First-principles data

Formula & Symmetry & Case & experiment & Functional & Remark & Result \\
\hline
GeIn$_{2}$Te$_{4}$ & I-4m2, No. 119 & - & - & PBEsol & - & density of states within about 0.2 eV of the Fermi level 0.548 states/eV per atom \\
PtO2 & Pa-3 & - & PtO2 (phase not stated): formation enthalpy = -134 kJ/mol, or -0.464 eV/atom (298 K) & MACE-MPA-0 (machine-learned potential) & - & energy of formation -0.56 eV/atom \\
UBiTe & P4/nmm, No. 129 & under biaxial strain of +3% in the (001) plane & - & mBEEF & - & density of states within about 0.2 eV of the Fermi level 1.035 states/eV per atom; spin polarisation near the Fermi level 79.56 %; largest spin moment on one atom 2.729 μB \\
ZnSiO$_{3}$ & Cmcm, No. 63 & - & - & PBE0 & - & calculated band gap 5.56 eV \\
FePt$_{2}$Mn$_{6}$ & C2/m, No. 12 & - & - & r²SCAN & not the ground state & volume 14.9 Å³/atom \\
Cd$_{2}$Be$_{5}$S$_{7}$ & R3m, No. 160 & - & - & HSE06 & doubtful: it includes the strain energy of another functional's geometry & energy of formation -0.92 eV/atom \\
Ca$_{3}$In & Cmcm, No. 63 & - & - & MACE-MPA-0 (machine-learned potential) & - & energy of formation -0.27 eV/atom \\
orthorhombic NiGe & Pnma & +1.2% shear strain between [100] and [001] & - & SOGGA11 & - & calculated band gap 0.00 eV \\
HfCr$_{4}$Zn$_{3}$ & P4/mmm, No. 123 & - & - & PBEsol & not the ground state & density of states within about 0.2 eV of the Fermi level 0.911 states/eV per atom; spin polarisation near the Fermi level -16.93 %; shear modulus (Hill average) 66.20 GPa; Young's modulus (Hill average) 166.4 GPa; elastic constant C11 176.9 GPa; elastic constant C12 95.39 GPa \\
Cr$_{3}$MnSe$_{8}$ & R-3m, No. 166 & under biaxial strain of -4.5% in the (0001) plane & - & vdW-DF2 & - & net moment 0.80 μB/atom \\
Co$_{2}$ZrSi$_{2}$ & I4/mmm, No. 139 & under biaxial strain of +1.5% in the (100) plane & - & HSEsol & - & calculated band gap 0.00 eV \\
Y3ScGeBiSe2 & Pm & on the lattice of Y3ScGeBiTe2 & - & LDA & - & density of states within about 0.2 eV of the Fermi level 0.351 states/eV per atom \\
W$_{4}$Te$_{5}$S$_{3}$ & Cm, No. 8 & - & - & HSE06 & doubtful: it includes the strain energy of another functional's geometry & energy of formation -0.38 eV/atom \\
Si$_{2}$Se$_{3}$ & P-31m, No. 162 & lattice parameters set to Si$_{2}$Te$_{3}$ values & - & TM & - & reflectance at 589 nm 32.77 %; refractive index at 589 nm 3.418; extinction coefficient at 589 nm 0.904; refractive index at 193 nm 1.562; extinction coefficient at 193 nm 2.084 \\
Sn$_{2}$ZrS$_{4}$Te$_{2}$ & P-3m1, No. 164 & at a pressure of 6 GPa & - & LDA & - & density of states within about 0.2 eV of the Fermi level 0.393 states/eV per atom \\
TiVS$_{3}$Se & Pm, No. 6 & - & - & r²SCAN & doubtful: it includes the strain energy of another functional's geometry & energy of formation -1.21 eV/atom \\
Ca$_{3}$WO$_{6}$ & P2$_{1}$/c, No. 14 & at a pressure of 3 GPa & Ca3WO6 (P21/c) at ambient pressure: band gap = 3.6 eV (powder, diffuse reflectance) & RS-DDH & - & calculated band gap 5.34 eV \\
Ta$_{3}$Sb$_{4}$ & I4/mmm, No. 139 & lattice parameters set to Zr$_{3}$Sb$_{4}$ values & - & vdW-DF2 & - & density of states within about 0.2 eV of the Fermi level 0.639 states/eV per atom \\
Li$_{3}$PdGa$_{2}$Al$_{3}$ & P-62m, No. 189 & - & - & r2SCAN-L & doubtful & density of states within about 0.2 eV of the Fermi level 0.291 states/eV per atom \\
C$_{4}$H$_{10}$N$_{2}$O$_{2}$ & Pnma, No. 62 & - & - & rVV10 & - & mean electron mass 2.12 m_e \\
MgCd$_{2}$Te$_{3}$ & C2, No. 5 & - & - & PET-MAD-S 1.6 (machine-learned potential) & - & volume 30.9 Å³/atom \\
Na3NbS2Se2 & Cmm2 & - & - & PET-OMat-S (machine-learned potential) & - & volume 43.6 Å³/atom \\
YHfPt$_{6}$ & P4/mmm, No. 123 & - & - & r²SCAN & - & density 17.96 g/cm³; mean distance to the nearest neighbour 2.822 Å; lattice constant a 4.053 Å; lattice constant c 8.090 Å; mean distance from the Hf site to its 12 nearest neighbours 2.827 Å \\
Sc4GeTe3 & Pm-3m & - & - & PBEsol & doubtful & density of states within about 0.2 eV of the Fermi level 0.443 states/eV per atom \\